tetragonal TaBAsO (P4/nmm) was studied in r2SCAN, where its N(E) within ~0.2 eV of EF equals 0.453 states/eV per atom.
As measured, TaC (Fm-3m) has a volume of 11.04 Å³/atom (diffraction). zinc-blende TaC was studied in r2SCAN, where its atomic volume equals 14 Å³/atom.
Within vdW-DF-C09, Cd5Hg2Te7 (R3m) (+3% biaxial strain in the (0001) plane) (remark: doubtful: the gap is so narrow that the bands may be crossed or inverted) is found to have a calculated min. direct gap of 0.202 eV.
orthorhombic Nb2Se5 (Pmma) was studied in PBEsol, where its formation energy equals -0.4 eV atom⁻¹.
Within WC, rhombohedral Pb3SeO6 (R-3) is found to have an atomic volume of 15 Å³/atom.
trigonal TePCl (P3m1) was studied in LDA, where its elastic stiffness c13 equals 21.81 GPa, its elastic stiffness c33 equals 46.42 GPa, its elastic stiffness c44 equals 19.00 GPa and its Poisson's ratio (Voigt–Reuss–Hill average) equals 0.245.
fluorite CaF2 was studied in PBEsol, where its effective mass of electrons equals 0.55 m_0.
orthorhombic Al4Ag2NiRh (Imm2) was studied in PBEsol, where its atomic volume equals 14 Å³/atom.
Sc3CuSiS7 (P63) (+1.12% shear strain between [1-100] and [11-20]) was studied in SCAN+rVV10, where its calculated min. direct gap equals 1.911 eV.
Within r2SCAN, cubic Cs2SiH6 (Fm-3m) (ε_[001] = -1%, uniaxial) is found to have a strain-induced change in total energy of 0.152 meV atom⁻¹ and a uniaxial stress (+ tensile, − compressive) of -0.214 GPa.
monoclinic C4H2N2O4 (P21/c) was studied in LDA, where its calculated min. direct gap equals 2.091 eV.
Rh7Cd (Fm-3m) was studied in N12, where its compression modulus equals 236 GPa.
Cu3FeS4 (I-42m) was studied in HISS, where its calculated Eg equals 0.0 eV.
Within r2SCAN+rVV10, orthorhombic Al2Cu2AgRh3 (Pmmm) is found to have a formation energy of -0.5 eV atom⁻¹.
orthorhombic GaHg2PtGd4 (Pmmm) (ε_[010] = -2.25%, uniaxial) was studied in r2SCAN (remark: without LO-TO splitting), where its top zone-centre optical mode equals 149 1/cm.
Ca2AsI (P3m1) (+1.12% shear strain between [0001] and [1-100]) was studied in LDA (remark: doubtful), where its effective mass of electrons equals 0.66 m_0.
Within sX-LDA, trigonal Sn2FeBa3O9 (P-3m1) is found to have a net magnetization of 0.3 Bohr magnetons per atom.
Within PET-OMat-S (machine-learned potential), trigonal CrRbTeO6 (P312) (pressure: 10 GPa) is found to have an atomic volume of 14 Å³/atom.
Hf3Ta2SbN6 (P3m1) was studied in r2SCAN, where its formation energy equals -1.2 eV atom⁻¹.
cubic Ne (Im-3m) (pressure: 1.5 GPa) was studied in PBEsol+D3(BJ), where its atomic volume equals 16 Å³/atom.
In the lab, unstrained SnCa2O4 (Pbam) shows a volume of 13.02 Å³/atom (diffraction). orthorhombic SnCa2O4 (Pbam) ((010) biaxial strain, ε = +3%) was studied in MS-B86bl, where its atomic volume equals 14 Å³/atom.
Within PET-MAD-S 1.6 (machine-learned potential), orthorhombic Ga10N8AsP (C222) (remark: without LO-TO splitting) is found to have a top zone-centre optical mode of 676 1/cm.
monoclinic CmS2 (P21/m) (ε_[001] = +0.8%, uniaxial) was studied in MS1, where its largest local spin magnetic moment μ_spin equals 6.750 μB.
Within r2SCAN+D4, β-acetonitrile (C2H3N) (pressure: 1 GPa) is found to have a harmonic mean of the directional hole effective masses of 1.646 m_0.